Computed values

Cd2S3SeZn2 in P3m1, trigonal, +1.2% uniaxial strain along [1-100] | PET-OMat-S (machine-learned potential) | elastic strain energy: 0.643 meV atom⁻¹ | σ (uniaxial, tension positive): 0.694 GPa
tungsten disulfide in P6_3/mmc, hexagonal | PBE+D3(BJ) (remark: without LO-TO splitting) | highest phonon wavenumber at q = 0 (without LO–TO splitting): 438 cm^-1; vs experiment: highest zone-centre phonon = 438 cm⁻¹ (at 300 K, by infrared reflectance, on a pressed pellet)
V2TaMoP4 in P-6m2 | PW91 (remark: doubtful: it includes the strain energy of another functional's geometry) | E_form: -0.81 eV atom⁻¹
TiO2 in Pnma, -3% biaxial strain in the (001) plane | Buckingham (force field) (remark: doubtful: it relaxed to a cell whose proportions differ from the given one's by over 8%) | volume: 16.6 Å3/atom; vs experiment: unstrained TiO2 (P42/mnm): volume = 10.41 Å³/atom (diffraction)
Ge3Pb3Si4 in Imm2, orthorhombic, on the lattice of Sn3Ge3Si4 | r²SCAN | DOS within ~0.2 eV of EF: 0.145 states/eV per atom
bismuth niobate in Cmmm, orthorhombic | GGA-PBEsol | volume: 14.0 Å3/atom; vs experiment: BiNbO4 (P-1): volume = 13.55 Å³/atom (diffraction)
AgNiCuAl in P4mm | GGA-PBEsol | volume: 13.0 Å3/atom
InGaS2, sheet | GGA-PBEsol (remark: doubtful) | VBM depth below vacuum: 6.55 eV